Simulation summary

With r2SCAN, from the optical spectrum, we obtain for GaY3O (Cmcm) a plasma frequency of the Drude term of 2.81 eV.
With r2SCAN+rVV10, we obtain for NbTa3Se2 (P4mm) a shear elastic modulus of 51 GPa and a Young's modulus of elasticity of 128 GPa.
With DD-RSH-CAM with spin-orbit coupling, we obtain for CaMg2As2 (P-3m1) an offset of the lowest direct gap above the band gap calculated with DD-RSH-CAM of 0.59 eV.
Calculations on Ir8V (I4/mmm) with r2SCAN+rVV10 yield a ΔHf of -0.2 eV per atom.
Calculations on ScMgZr (I4/mmm) with DFT (r2SCAN) yield a ΔHf of 0.2 eV per atom.
With DFT (r2SCAN), we obtain for Hf7Ca2O16 (R-3) a lattice thermal conductivity along the most conductive direction at 300 K (BTE, r2SCAN) of 4.77 W/mK.
With r2SCANh, we obtain for sillenite ZrBi12O20 a clamped-ion dielectric permittivity ε(∞) of 5.40, a frequency of the lowest Γ-point optical mode of 37 1/cm and a highest Γ-point phonon frequency including LO–TO splitting of 689 1/cm.
With TASK, we obtain for cubic barium metastannate (Pm-3m) a calculated TASK lowest direct band gap minus fundamental band gap of 0.51 eV.
With DFT (r2SCAN), we obtain for Ru4Cu3O12 (Im-3) a maximum local magnetic moment of 1.13 μB, a μ_0M_s of 0.41 T, an abs(P(EF)) of 97 % and an E(lowest non-FM order) − E(FM) of 28 meV per magnetic atom.
Calculations on NiGeTeO6 (P42nm) (temperature: 300) with r2SCAN+U yield a Γ_4ph/Γ_total of heat-carrying phonons at 300 K (r2SCAN+U, BTE) of 3.8 % and a r2SCAN+U BTE phonon MFP at 50% thermal conductivity accumulation at 300 K of 93.7 nm.
Calculations on CdHoCsTe3 (Cmcm) with Boltzmann equation in r2SCAN+rVV10 yield a wave-like tunneling fraction of the lattice thermal conductivity at 300 K from the Boltzmann transport equation with r2SCAN of 6.76 %, a r2SCAN+rVV10 anisotropy ratio (max/min) of the lattice thermal conductivity at 300 K of 3.49, a minimum over directions of the lattice thermal conductivity (LTC) at 300 K using r²SCAN with a dispersion correction of 0.46 W/mK, a r2SCAN+vdW average phonon linewidth-to-frequency ratio at 300 K of 2.1 % and a BTE-calculated mean phonon thermal conductivity κph at 300 K using the r²SCAN functional of 1.08 W/mK.
Calculations on half-Heusler SnPdTi (F-43m) with r2SCAN+rVV10 yield a mass density of 7.80 g/cm^3, a decomposition energy ΔEd (compound minus competing phases) of -83 meV atom⁻¹ and an E_coh of 4.92 eV per atom.
With evGW0, we obtain for Bi2TeSe2 (Pnma) a calculated Eg of 1.3 eV. Experimentally, Bi2TeSe2 (alloy, R-3m) has a band gap of 0.25 eV (ARPES at 10-80 K).
Calculations on the Bi2Mn2Ba2O (10-14) surface (P6_3/mmc) with r2SCAN+rVV10 yield a surface energy of 1.0 J/m^2.
With DFT (r2SCAN), we obtain for the (010) surface of Fe2Ir (Cmcm) a surface energy of 2.2 J/m^2.
Calculations on YAgTe2 (P-421m) with AMSET without the carriers' screening of phonons (r2SCAN's bands fitted to HSE06's, with spin-orbit coupling) yield an AMSET electron drift mobility at T = 900 K of 11 cm² V⁻¹ s⁻¹, a peak n-type thermoelectric power factor S²σ at 900 K from AMSET of 22.6 μW/(cm K²), a Seebeck coefficient calculated with AMSET at 900 K and an electron concentration of 10¹⁹ cm⁻³ of -483 μV/K, a maximum figure of merit zT under electron doping at 900 K using an assumed lattice thermal conductivity of 0.99, a second-best-axis μn at 900 K computed with AMSET of 6 cm² V⁻¹ s⁻¹ and an intrinsic electron–polar-phonon scattering rate at 900 K of 256.9 per ps.